DFT results

HgMoO4 (space group C2/c) by HSE06 → theoretical bandgap energy 3.8 eV
(101̄1) hexagonal YSi₂ surface (space group P6/mmm) by r2SCAN (remark: on (10−11), N next to Y, H to Si and Y) → DFT-r2SCAN reaction barrier for NH₃ dissociation from the adsorbed molecular precursor 1.41 eV, r²SCAN barrier height Eb for dissociative chemisorption of gaseous NH₃ 0.48 eV, transition-state (TS) energy for NH₃ splitting at the r2SCAN level 0.475 eV
LiZnN (space group F-43m) by r²SCANh → theoretical minimum vertical gap between the valence and conduction bands 1.78 eV, ρ 5.02 g/cm3, decomposition energy (negative if stable) -102 meV per atom [observed: band gap = 1.91 eV (at an unstated temperature), density = 4.61 g/cm³ (antifluorite type)]
orthorhombic PrNiIn₄ (space group Cmcm) by r²SCAN+rVV10 → degree of elongation of the equilibrium particle shape 1.02, flatness of the equilibrium crystal habit 1.04, area fraction of the dominant facet family in the Wulff shape 42 %, average surface energy of the equilibrium crystal shape 1.08 J m-2, ΔEf (5 nm particle) -0.293 eV atom⁻¹, Wulff crystal sphericity 0.95
trigonal W₂Ga (space group P3̄m1) by r2SCAN → theoretical bandgap energy 0.0 eV
antiperovskite La₃AlN by r2SCAN → ρ 5.74 g/cm3, decomposition energy (negative if stable) -64 meV per atom, cohesive energy (E_coh) 4.92 eV atom⁻¹, DOS at EF 0.46 per eV per atom
Mg3Se2S (space group Cc), (010) surface by r²SCAN+rVV10 → ionisation energy 6.4 eV
TlSe-type TlInTe₂ by DD-RSH-CAM with spin-orbit coupling → theoretical bandgap energy 0.8 eV [observed: band gap = 0.86 eV (indirect)]
tetragonal BiIn₃Te₂ (space group I4/mmm) by a learned potential, on slabs that it relaxed and DFT didn't → area-weighted surface energy of the Wulff shape (MLIP-relaxed slabs, no DFT relaxation) 0.43 J m-2, surface area share of the dominant form in the equilibrium morphology (slabs relaxed by ML potential, not DFT) 46 %, equilibrium crystal shape (ECS) flatness (slabs relaxed by ML potential, not DFT) 1, elongation of the Wulff construction from slabs optimized with a machine learning interatomic potential but not with DFT 1, sphericity of the equilibrium crystal shape from slabs relaxed with a machine-learning potential rather than DFT 0.906
(112̄0) rhombohedral Zr₂FeNiSb₂ surface (space group R3m), no spin by r2SCAN → work function φ 4.0 eV
tetragonal CuMgInTe₃ (space group I4̄2d) by HSE06 → mean atomic volume 32 A^3/atom
rhombohedral SbSiTe₃ (space group R3̄) by r²SCAN+rVV10 → net spin moment 0.0 Bohr magnetons per atom
Cs2Mn3S4 (space group Ibam) by r²SCAN+rVV10 → ρ 4.00 g/cm3, decomposition energy (negative if stable) -93 meV per atom, cohesive energy (E_coh) 4.04 eV atom⁻¹ [observed: density = 3.86 g/cm³ (orthorhombic, single crystal, X-ray)]
hexagonal Mg₁₅Al (space group P6̄m2) by r2SCAN → net spin moment 0.0 Bohr magnetons per atom
tetragonal CaNiGe₃ (space group I4mm) by r2SCAN → modulus of elasticity in shear 39 GPa, Young's modulus 102 GPa
(103) tetragonal TiTaMo surface (space group I4mm) by r2SCAN → surface energy per unit area 2.4 J m-2
(210) cubic ordered ZnSe₀.₂₅S₀.₇₅ surface (space group P4̄3m) by r²SCAN+rVV10 → surface energy per unit area 1.0 J m-2
orthorhombic RaNb₂O₆ (space group Pbam) by r2SCAN → ρ 6.57 g/cm3, decomposition energy (negative if stable) 5 meV per atom, cohesive energy (E_coh) 6.57 eV atom⁻¹
(001) tetragonal BaRu₂Ge₂ surface (space group I4/mmm), slab: large by RPBE → energy of hydrogen adsorption with the revised Perdew–Burke–Ernzerhof (RPBE) functional -0.123 eV, adsorption energy of CO calculated with the RPBE functional -0.88 eV, H adsorption energy minus CO adsorption energy (RPBE) 0.75 eV
orthorhombic BiSc₃S₆ (space group Pnma) by r²SCAN+rVV10 → net spin moment 0.0 Bohr magnetons per atom
Na6LiBa2 (space group C2/m) by r²SCAN+rVV10 → modulus of elasticity in shear 4 GPa, Young's modulus 10 GPa
(001) orthorhombic AgTe₅ surface (space group Cmcm) by r²SCAN+rVV10 → surface energy per unit area 0.3 J m-2
Ca2MgMoO6 (space group P21/c), neutral O vacancy, O-rich by r2SCAN → formation enthalpy 5.1 eV
orthorhombic Fe₅B₂ (space group Cmmm), Coᵢ by r2SCAN → change in total magnetic moment of the cell on adding one Co atom 1.14 μB